Calculated properties

CaEuTi2O6 (I-42m, tetragonal) by LDA => density 5.815 g/cm³, mean distance to the nearest neighbour 2.029 Å, lattice constant a 5.321 Å, lattice constant c 7.742 Å, mean distance from the Ca site to its 12 nearest neighbours 2.697 Å
niobium mononitride (P6_3mc, hexagonal) by r2SCAN => density 6.808 g/cm³, mean distance to the nearest neighbour 1.965 Å, lattice constant a 3.172 Å, lattice constant c 5.985 Å, shortest distance from Nb to another atom 1.965 Å [experiment: NbN (phase not stated): density 8.41 g/cm³ (X-ray)]
LaAlO3 (Imma) by PBEsol => density 6.559 g/cm³, mean distance to the nearest neighbour 2.012 Å, lattice constant a 5.345 Å, lattice constant b 7.548 Å, lattice constant c 5.369 Å, shortest distance from Al to another atom 1.902 Å [experiment: LaAlO3 (perovskite, R-3c): density 6.532 g/cm³ (from unit-cell volume)]
Ba2HfPbO6 (P4/mmm, tetragonal) by PBE => density 8.064 g/cm³, mean distance to the nearest neighbour 2.286 Å, lattice constant a 4.272 Å, lattice constant c 8.533 Å, mean distance from the Hf site to its 6 nearest neighbours 2.111 Å
InB7N8 (Imm2, orthorhombic) by PBE+D3(BJ) => density 3.046 g/cm³, mean distance to the nearest neighbour 1.502 Å, lattice constant a 2.619 Å, lattice constant b 26.64 Å, lattice constant c 4.727 Å, mean distance from the In site to its 3 nearest neighbours 1.785 Å
SnPO3 (C2/m, monoclinic) by rev-vdW-DF2 => density 3.961 g/cm³, mean distance to the nearest neighbour 1.704 Å, lattice constant a 4.967 Å, lattice constant b 12.57 Å, lattice constant c 5.614 Å, β of the conventional cell 109.0 °
ordered Sn1.5Si0.5Pb3 (R3m, rhombohedral) by PBEsol => density 7.329 g/cm³, mean distance to the nearest neighbour 2.843 Å, lattice constant a 4.672 Å, lattice constant c 58.53 Å, mean distance from the Pb site to its 4 nearest neighbours 2.919 Å
WHfS4 (R3m, rhombohedral) by PBE+D3(BJ) => density 7.127 g/cm³, mean distance to the nearest neighbour 2.475 Å, lattice constant a 3.321 Å, lattice constant c 35.89 Å, mean distance from the Hf site to its 6 nearest neighbours 2.506 Å
Ca2CoO2Cl2 (I4/mmm, tetragonal) by PBEsol => density 3.705 g/cm³, mean distance to the nearest neighbour 2.274 Å, lattice constant a 3.868 Å, lattice constant c 14.50 Å, mean distance from the Co site to its 4 nearest neighbours 1.934 Å
rock salt strontium telluride (Fm-3m, cubic) by PBEsol => density 4.938 g/cm³, mean distance to the nearest neighbour 3.308 Å, lattice constant a 6.615 Å, mean distance from the Sr site to its 6 nearest neighbours 3.308 Å [experiment: density 4.83 g/cm³ (rock-salt), a = 6.659 Å (powder, X-ray diffraction)]
zinc blende cuprous chloride, started as zinc blende by PBEsol => density 4.427 g/cm³, mean distance to the nearest neighbour 2.293 Å, lattice constant a 5.296 Å, shortest distance from Cu to another atom 2.293 Å [experiment: density 4.14 g/cm³ (cubic, 298 K), a = 5.406 Å (γ, cubic, 298 K)]
Zr2NbN3 (C2/m) by PBE => density 7.533 g/cm³, mean distance to the nearest neighbour 2.260 Å, lattice constant a 5.564 Å, lattice constant b 9.639 Å, lattice constant c 5.536 Å, β of the conventional cell 109.5 °